Simulation summary

Nb4AlSn (space group I422) by GGA-PBEsol => D(E) averaged from about 0.2 eV below to about 0.2 eV above EF 0.892 states/eV per atom, Hill-averaged shear modulus GH 64.13 GPa, E_VRH 170.1 GPa, second-order elastic constant C11 240.1 GPa, second-order elastic constant C12 138.1 GPa, second-order elastic constant C13 115.5 GPa
Sr2Pd2GeSi (space group #99) by GGA-PBEsol => D(E) averaged from about 0.2 eV below to about 0.2 eV above EF 0.686 states/eV per atom
CeAuGe (space group P63mc), -2.4% biaxial strain in the (11-20) plane, other dimensions held by r²SCAN (remark: doubtful: the average over energy may be far from the value at the Fermi level itself, and can even change the other way) => D(E) averaged from about 0.2 eV below to about 0.2 eV above EF 2.564 states/eV per atom
Hf2Zr2C3O (space group #166) by r²SCAN => D(E) averaged from about 0.2 eV below to about 0.2 eV above EF 0.292 states/eV per atom
NbRhAl5 (space group P4/mmm) by WC => D(E) averaged from about 0.2 eV below to about 0.2 eV above EF 0.482 states/eV per atom
BaSrCuP2 (space group #36), (001) in-plane biaxial strain of -1% by GGA-PBEsol => D(E) averaged from about 0.2 eV below to about 0.2 eV above EF 0.599 states/eV per atom, ΔE vs. the undeformed cell 1.448 meV per atom, mean in-plane normal stress in the tension-positive convention -0.838 GPa
hexagonal close-packed Ni, uniaxial strain ε = +1.5% along [0001] by LDA => D(E) averaged from about 0.2 eV below to about 0.2 eV above EF 1.971 states/eV per atom, average band velocity magnitude at EF 2.181 10⁵ m/s, degree of spin polarisation around EF -81.73 %, largest atomic spin magnetic moment 0.619 μ_B; vs lab value: unstrained Ni (Fm-3m): ordered moment 0.6 μB (for Ni, reduced to saturation at 0 K)
ZrTiGeSi3 (space group #5), uniaxial strain ε = +1.2% along [001] by LDA => D(E) averaged from about 0.2 eV below to about 0.2 eV above EF 0.353 states/eV per atom, ΔE vs. the undeformed cell 2.016 meV per atom, applied uniaxial stress (σ > 0 for tension) 3.459 GPa